Calculated properties

Q: What does PBEsol+D3(BJ) give for H1 I2 K1 (I4/mcm, no. 140) (under biaxial strain of +1.5% in the (001) plane)?
A: The volume is 31 Å^3/atom.

Task: estimate the r2SCAN result for CuIn2 (P4/nmm).
Answer: volume 20 Å^3/atom

Task: estimate the PET-MAD-S 1.6 (machine-learned potential) result for beta-molybdenum digermanide (I4/mmm, no. 139).
Answer: volume 15 Å^3/atom
In the lab, MoGe2 (Pnma) shows a volume of 15.65 Å³/atom (diffraction).

Q: What does PBEsol give for O6 Ta1 V1 Zr1 (P42nm, no. 102)?
A: The volume is 11 Å^3/atom.

Q: What does LDA give for Cd1 Cu1 La2 (P4/mmm, no. 123)?
A: The volume is 25 Å^3/atom.

Task: estimate the LDA result for As5 In6 Sb1 (P-4m2, no. 115).
Answer: volume 29 Å^3/atom

Q: What does optB88-vdW give for CaIrPtO6 (P312)?
A: The volume is 13 Å^3/atom.

Task: estimate the EAM (force field) result for L21 TiCu2Al.
Answer: volume 15 Å^3/atom
Measurements on it find a volume of 13.66 Å³/atom (diffraction).

Task: estimate the SevenNet-l3i5 (machine-learned potential) result for Rh2 Sr1 Zn1 (R-3m, no. 166).
Answer: volume 22 Å^3/atom

Q: What does r2SCAN+SOC give for Cd1 Hg3 Se3 Te1 (R3m, no. 160)?
A: The volume is 31 Å^3/atom.

Q: What does MS-B86bl give for Mg5 Ni1 (P4/mmm, no. 123)?
A: The volume is 20 Å^3/atom.

Task: estimate the r2SCAN result for As1 B5 N2 P2 (R3m, no. 160).
Answer: volume 10 Å^3/atom

Task: estimate the AM05 result for TaZr3C2N2 (Cmmm).
Answer: volume 12 Å^3/atom

Task: estimate the PBEsol result for RuGe (Pm-3m).
Answer: volume 14 Å^3/atom

Q: What does vdW-DF give for Ag2Cu3Al2 (C2/m) (-3% uniaxial strain along [001])?
A: The volume is 15 Å^3/atom.

Task: estimate the HSE06 result for Rh1 Ta5 (P4/mmm, no. 123) (under biaxial strain of +2% in the (001) plane).
Answer: volume 18 Å^3/atom

Task: estimate the HSE03 result for Mo1 Nb1 (Fd-3m, no. 227).
Answer: volume 16 Å^3/atom

Task: estimate the r2SCAN result for InGaBAlP4 (Pm) (-3.6% uniaxial strain along [001]).
Answer: volume 19 Å^3/atom

Q: What does r2SCAN give for GdAgO2 (R-3m)?
A: The volume is 17 Å^3/atom.

Q: What does PET-OMat-S (machine-learned potential) give for Au1 Cu1 Zr2 (Cmmm, no. 65)?
A: The volume is 19 Å^3/atom.

Task: estimate the PBEsol+SOC result for Au2 Nb1 (P6/mmm, no. 191).
Answer: volume 17 Å^3/atom
In experiments on it, the volume is 16.89 Å³/atom (diffraction).

Task: estimate the HISS result for Ga1 Hf1 In2 (I-4m2, no. 119).
Answer: volume 20 Å^3/atom

Q: What does PET-OMat-S (machine-learned potential) give for Zr2InN (P63/mmc) (+0.75% uniaxial strain along [0001])?
A: The volume is 18 Å^3/atom.

Task: estimate the GFN1-xTB (tight binding) result for C1 Ge3 Si4 (Amm2, no. 38).
Answer: volume 20 Å^3/atom